Simulation summary

Within TPSS, Cr replacing Mn (site 2 of 2) in TiMn2 Laves phase (doped with 12.5% chromium) is found to have a density of states within about 0.4 eV of the Fermi level of 1.231 states/eV per atom.

Within DFT-PBE, the (11-20) CdHgSSe surface in #160 (4.3 Å slab) is found to have an electron affinity of 4.1 eV.

Within DFT-PBE, L12 LuGa3 is found to have an energy of formation of -0.5 eV/atom. In the lab, LuGa3 (Pm-3m) shows a formation enthalpy of -209 kJ/mol (high-temperature direct synthesis calorimetry).

ZnTe (zinc telluride) in #181 was studied in DFT-PBEsol, where its volume equals 25 Å³/atom. Experimentally, ZnTe (F-43m) has a volume of 28.22 Å³/atom (diffraction).

Within r²SCAN+D4, a neutral Se vacancy in Se in P3121 (27-atom cell) (remark: doubtful: the moment doesn't fit the electron count, so bands are partly filled on this k-mesh) is found to have a net spin moment of the cell of 0.666 μB and a largest spin moment on one atom of 0.118 μB.

Within DFT-PBEsol, the (11-20) InGaPSb surface in #160 (6.3 Å slab) is found to have an ionization energy of 4.9 eV.

Within DFT-PBE, Ag3NO4 in P-43n is found to have an energy of formation of 0.0 eV/atom.

The (100) surface of In4AlP5 in Imm2 (6.2 Å film) was studied in DFT-PBE, where its mean distance to the nearest neighbour equals 2.483 Å, its distance between the film's outermost nuclei equals 4.692 Å and its shortest distance between two atoms equals 2.337 Å.

Pt6CoNiSi8 in #8 was studied in DFT (r2SCAN), where its density of states within about 0.4 eV of the Fermi level equals 0.237 states/eV per atom.

the (100) LaSbTe surface in #129 (4.4 Å slab) was studied in DFT-PBE, where its electron affinity equals 4.6 eV.

ordered Cd0.5Zn0.5O in #156 was studied in SevenNet-l3i5 (machine-learned potential), where its shear modulus (Hill average) equals 25.76 GPa, its Young's modulus (Hill average) equals 71.68 GPa, its elastic constant C11 equals 138.3 GPa, its elastic constant C12 equals 87.50 GPa, its elastic constant C13 equals 90.74 GPa and its elastic constant C33 equals 184.6 GPa.

The (100) surface of LiGaO2 in Pna21 (8.1 Å film) was studied in HSE06@PBE, where its electron affinity equals 3.3 eV.

A neutral Mg-on-Zn antisite (site 2 of 3) in MgHgZn3S5 in #8 (relative to the pure elements, supercell of 30 atoms) was studied in DFT-PBEsol, where its defect formation energy equals -1.2 eV.

Within DFT-PBEsol, the (101) surface of Zr2Ga in I4/mcm (8.4 Å film) is found to have a surface energy of 1.9 J/m2.

Within rSCAN, CsRb2Sn3Br9 in #164 (remark: doubtful: it includes the strain energy of another functional's geometry) is found to have an energy of formation of -1.4 eV/atom.

Within LAK, CdZrNi2In in #65 (remark: doubtful: the average over energy may be far from the value at the Fermi level itself, and can even change the other way) is found to have a density of states within about 0.4 eV of the Fermi level of 0.550 states/eV per atom.

Within HSE06@PBE, the (100) surface of monoclinic AlGaO3 in C2/m (5.2 Å film) is found to have an ionization energy of 8.1 eV.

Within HSEsol, La replacing Ca in cubic calcium fluoride (1-in-8 replacement) (remark: doubtful) is found to have a net spin moment of the cell of 1 μB and a largest spin moment on one atom of 0.144 μB.

the (010) In2Al2PAs3 surface in #8 (4.1 Å slab) was studied in DFT (LDA), where its electron affinity equals 3.8 eV.

Within DFT-PBE, a neutral Zr-on-Ti antisite in ordered Zr0.5Ti0.5Si in #26 (32-atom simulation cell) is found to have a density of states within about 0.4 eV of the Fermi level of 0.353 states/eV per atom.

the (11-20) PdNi surface in #187 (5.3 Å slab) was studied in DFT (r2SCAN), where its work function equals 4.6 eV.

Within PBE+D3(BJ), a neutral S vacancy in HfTiSSe3 in #156 (24-atom simulation cell) is found to have a density of states within about 0.4 eV of the Fermi level of 0.409 states/eV per atom.

A neutral interstitial N atom in cubic niobium carbide (54-atom simulation cell) was studied in DFT (r2SCAN), where its density of states within about 0.4 eV of the Fermi level equals 0.336 states/eV per atom.

Within PBE+D3(BJ), a neutral interstitial H atom in wurtzite copper(I) iodide (I-rich limit, 36-atom supercell) (remark: doubtful: it includes the strain energy of another functional's geometry) is found to have a defect formation energy of 0.8 eV.

the (10-10) ordered Sc0.5In0.5N surface in #166 (5.6 Å slab) was studied in DFT-PBEsol, where its surface energy equals 2.6 J/m2.

Within DFT-PBEsol, IrPtSi2 in P21/m is found to have a lattice constant a of 5.419 Å, a lattice constant b of 3.548 Å, a lattice constant c of 6.031 Å, a density of 12.70 g/cm³, a mean distance to the nearest neighbour of 2.405 Å and a β of the conventional cell of 90.65 °.

Within MACE-MPA-0 (machine-learned potential), rhombohedral bismuth in #166 is found to have a volume of 37 Å³/atom. In the lab, it shows a volume of 35.38 Å³/atom (diffraction).

A (001)-oriented film of MnP (manganese phosphide) (~9 Å thick, outermost P replaced by B) was studied in DFT-PBEsol, where its mean distance to the nearest neighbour equals 2.116 Å, its height between the outermost atoms equals 6.791 Å and its distance from a replaced site to the nearest atom of the rest of the film equals 1.999 Å.

Within DFT-PBEsol, the (0001) corundum-type indium oxide surface in #167 (7.3 Å slab) is found to have a computed band gap of 1.6 eV. Measurements on bulk In2O3 (corundum type, R-3c) find a band gap of 3.0 eV (approximate).

half-Heusler HfPdSn in F-43m was studied in HSE06@PBE, where its computed widest gap near the Fermi level equals 0.472 eV and its computed gap between filled and empty levels equals 0.472 eV.

A sheet of SrBiS2F in P4/nmm (1 layer) was studied in HSE06@PBE, where its electron affinity equals 4.1 eV.

the (100) Cd2MgSe3 surface in #119 (4.3 Å slab) was studied in DFT (LDA), where its ionization energy equals 6.0 eV.